Computed values

ZnGaPS (R3m, no. 160), -1% (0001) biaxial strain
functional: PBEsol
remark: without LO-TO splitting
ω_max(Γ): 380 1/cm

GeSi3 (P2/m), +2.4% biaxial strain in the (001) plane
functional: r2SCAN
remark: without LO-TO splitting
ω_max(Γ): 490 1/cm
experiment: Si0.75Ge0.25 (diamond-type random alloy, Fd-3m): highest zone-centre phonon 502 cm⁻¹ (film, 300 K, Raman scattering)

Ag6ZnSi (Pmm2, no. 25)
functional: PET-OMat-S (machine-learned potential)
remark: without LO-TO splitting
ω_max(Γ): 225 1/cm

Zn3SeTe2 (P3m1, no. 156)
functional: PET-OMAD-S (machine-learned potential)
remark: without LO-TO splitting
ω_max(Γ): 215 1/cm

Ag2S (Cmcm, no. 63), -1% (001) biaxial strain
functional: PBEsol
remark: without LO-TO splitting
ω_max(Γ): 295 1/cm

ScAlO3 (R32, no. 155)
functional: SevenNet-l3i5 (machine-learned potential)
remark: without LO-TO splitting
ω_max(Γ): 670 1/cm

K2AgCoF6 (Fm-3m)
functional: PET-OMat-S (machine-learned potential)
remark: without LO-TO splitting
ω_max(Γ): 513 1/cm

CuCo2O2S2 (Imma, no. 74)
functional: SevenNet-0 (machine-learned potential)
remark: doubtful: it relaxed to a cell whose proportions differ from the given one's by over 8%; without LO-TO splitting
ω_max(Γ): 719 1/cm

Ga5C3N (P63mc, no. 186)
functional: PET-OMat-S (machine-learned potential)
remark: without LO-TO splitting
ω_max(Γ): 662 1/cm

Sr3ZrTi2O9 (P4/mmm, no. 123)
functional: SevenNet-0 (machine-learned potential)
remark: without LO-TO splitting
ω_max(Γ): 753 1/cm

Pt4Zn3Ga3 (P2/m, no. 10)
functional: PET-OMAD-S (machine-learned potential)
remark: without LO-TO splitting
ω_max(Γ): 240 1/cm

ordered In0.25Ga0.75Se0.75S0.25 (P3m1, no. 156)
functional: r2SCAN+rVV10
remark: without LO-TO splitting
ω_max(Γ): 311 1/cm